Calculated properties

KCuO [Cmcm, #63]
functional: HSE06
atomic volume: 22 Å³ per atom
experiment: KCuO (I-4m2): volume 19.82 Å³/atom (diffraction)

TiNb2Ni2Ru [I4/mmm, #139]
functional: optB86b-vdW
remark: doubtful: it includes the strain energy of another functional's geometry
E_mix (ref. TiNb2Ru3 and TiNb2Ni3, both P4/mmm): -14.55 meV per atom

WP4 [C2/m, #12]
functional: LDA
calculated energy band gap: 0.0 eV

Sb3O4Br [P4/mmm]
functional: M06
absorption edge at α = 10 μm⁻¹: 4.079 eV
optical reflectance for 589 nm light: 18.28 %
refractive index at 589 nm: 2.494
k at 589 nm: 0.000
refractive index at 193 nm: 2.704
k at 193 nm: 1.493

ZrSc2Pt3Pd3In3 [Imm2], -2% biaxial strain in the (100) plane
functional: PET-MAD-S 1.6 (machine-learned potential)
lowest Γ-point phonon frequency excluding acoustic modes (imaginary reported as negative): -50.45 cm-1

BaTe3 [P-421m, #113]
functional: AM05
calculated E_g^dir: 0.762 eV

Mg4MnSe2Te3 [Imm2]
functional: HSE06
remark: not the ground state; without LO-TO splitting
highest Γ-point phonon frequency: 302 cm-1

Ba2CrNbSO5 [I4mm, #107]
functional: LAK
remark: not the ground state
magnetic moment per atom: 0.3 μB per atom

delafossite CuAlO2 [R-3m], +1.5% biaxial strain in the (10-10) plane, other dimensions held
functional: PBEsol+DMFT
largest long-lived d-shell local moment in the paramagnetic state: 0.000 μ_B
largest unscreened (instantaneous) d-shell local moment: 0.353 μ_B

Na2SnF6 [P-31m, #162]
functional: PET-MAD-S 1.6 (machine-learned potential)
atomic volume: 13 Å³ per atom

BaCa4Mg [P4/mmm, #123]
functional: HSE06
density of states within about 0.4 eV of the Fermi energy: 0.877 states/eV per atom

Rb2SrCd2S4 [C2/m], +1% biaxial strain in the (001) plane
functional: PBEsol
lowest Γ-point phonon frequency excluding acoustic modes (imaginary reported as negative): 44.28 cm-1
average ε_∞: 4.557
long-wavelength refractive index n_∞ averaged over polarisation directions: 2.135

WPt5 [P-62m], +1% uniaxial strain along [1-100]
functional: EAM (force field)
atomic volume: 16 Å³ per atom

Mg2RhAl3 [R-3m, #166]
functional: SevenNet-l3i5 (machine-learned potential)
lowest Γ-point phonon frequency excluding acoustic modes (imaginary reported as negative): 105.4 cm-1

rhombohedral LaCuO3
functional: r2SCAN+D3(BJ)
atomic volume: 11 Å³ per atom
experiment: volume 11.54 Å³/atom (diffraction)

MgGaAlSe2STe [P1, #1]
functional: LAK
E_mix (ref. MgGaAlSe3Te and MgGaAlS3Te, both P1): 2.658 meV per atom